Calculated properties

Crystal, Space group, Case, Functional, Remark, Result, experiment
tetragonal perovskite KMnF3, I4/mcm, uniaxial strain ε = +1.5% along [001], PBEsol+U, not the ground state, net magnetization 1.00 μ_B/atom, -
Ru2As3N, Pm, -, r²SCAN, -, E_form -0.02 eV per atom, -
Zn4SeTe2S, Cm, uniaxial strain ε = +1.6% along [001], HSE, -, atomic volume 25.3 A^3/atom, -
Ti2Nb4Mo8AlAg, C2/m, +1.6% uniaxial strain along [100], GGA-PBEsol, -, electronic density of states near the Fermi level (within about 0.4 eV) 0.979 states/eV per atom; E_strained − E_unstrained 2.715 meV atom⁻¹; stress along the uniaxial loading direction (positive for tension) 3.474 GPa, -
CsAu, Pm-3m, under an applied pressure of 2 GPa, GGA-PBEsol, -, hole effective mass mh* harmonically averaged over directions 0.089 m_0, -
MgPb2ZnSe4, I-4, -, r²SCAN, -, hole effective mass mh* harmonically averaged over directions 0.683 m_0, -
Au2CdZn, I4/mmm, -, r²SCAN, -, atomic volume 17.4 A^3/atom, -
niccolite (NiAs), -, biaxially strained by -1.5% in the (10-10) plane, WC, -, electronic density of states near the Fermi level (within about 0.2 eV) 0.586 states/eV per atom; avg. Fermi velocity vF 5.303 10⁵ m/s; E_strained − E_unstrained 3.690 meV atom⁻¹; direction-averaged in-plane stress σip (positive for tension) -2.838 GPa, -
C6H6INO, P21, under an applied pressure of 1.5 GPa, RS-DDH, doubtful: the cell may not be fully relaxed, computed lowest direct band-gap energy E_dir 5.606 eV, -
CaZnO2, Pmmn, -, vdW-DF2, -, computed band-gap energy 2.82 eV, -
ordered WSe1.5Te0.5, P-6m2, -, r²SCAN, -, computed band-gap energy 0.85 eV, -
Al2GeS, I-42d, under an applied pressure of 6 GPa, r²SCAN, -, strong-absorption onset (α = 10 μm⁻¹) 2.560 eV; reflectance at 589 nm 31.99 %; refractive index at 589 nm 3.600; optical constant k at λ = 589 nm 0.119; refractive index at 193 nm 1.541; optical constant k at λ = 193 nm 2.266, -
In3Al2Sb3As2, Cm, biaxially strained by +2% in the (001) plane, revPBE0, -, computed lowest direct band-gap energy E_dir 1.319 eV, -
FeCo3Pd3, Imm2, under an applied pressure of 8 GPa, LDA, -, net magnetization 1.26 μ_B/atom, -
C4Cl3CoO4Pb, R3, -, PET-OMat-S+D3(BJ) (machine-learned potential), -, elastic stiffness constant C11 13.61 GPa; elastic stiffness constant C12 3.08 GPa; elastic stiffness constant C13 1.75 GPa; elastic stiffness constant C33 16.35 GPa; elastic stiffness constant C44 -0.43 GPa, -
ordered CaS0.8Se0.2, C2/m, -, HSE, -, computed band-gap energy 3.26 eV, -
CoSnF6, I4/m, FM spin arrangement, vdW-DF-cx, -, net magnetization 0.38 μ_B/atom, -
Rb2UBr6, Fm-3m, -, HSE06+SOC, -, highest spin moment of any atom 1.566 μB; max. abs. orbital moment on a single atom 3.659 μB, -
NaLiZnSe2, P3m1, -, HSE, -, computed lowest direct band-gap energy E_dir 2.210 eV; hole effective mass mh* harmonically averaged over directions 0.560 m_0, -
Sr2N, R-3m, -, optB88-vdW, doubtful: it includes the strain energy of another functional's geometry, E_form -0.75 eV per atom, -
WAlO4, C2/m, biaxially strained by +2.4% in the (001) plane, MACE-MPA-0+D3(BJ) (machine-learned potential), doubtful, atomic volume 10.7 A^3/atom, unstrained WAlO4 (C2/m): volume 9.78 Å³/atom (diffraction)
TiNi2Pd2Cu3, P4mm, -, PET-OMat-S (machine-learned potential), -, polycrystalline shear modulus in the Voigt-Reuss-Hill approximation 66.06 GPa; polycrystalline Young's modulus (Hill) 174.8 GPa; elastic stiffness constant C11 236.8 GPa; elastic stiffness constant C12 114.8 GPa; elastic stiffness constant C13 145.4 GPa; elastic stiffness constant C33 196.5 GPa, -
NpGa6, P4/mmm, -, HLE17, -, net magnetization 0.00 μ_B/atom, -
In2Se, P63/mmc, -, HSE, doubtful: it includes the strain energy of another functional's geometry, E_form -0.31 eV per atom, -